First-principles data

With TASK, we obtain for hexagonal ScMn6Al2Ge4 in P-6m2 (spins ferromagnetic) a magnetization M of 1.12 μB per atom. Calculations on MnAl in P4/mmm with PBEsol yield a magnetization M of 1.13 μB per atom. Calculations on SrRuO3 in I4/mcm with r2SCAN yield a magnetization M of 0.40 μB per atom. When SrRuO3 (orthorhombic distorted perovskite (GdFeO3 type), Pnma) is measured, the saturation moment per atom is 0.28 μB (high-field magnetization). Calculations on trigonal Ba3Mn2FeO9 in P3m1 (+0.75% biaxial strain in the (0001) plane) with PBEsol yield a magnetization M of 0.27 μB per atom.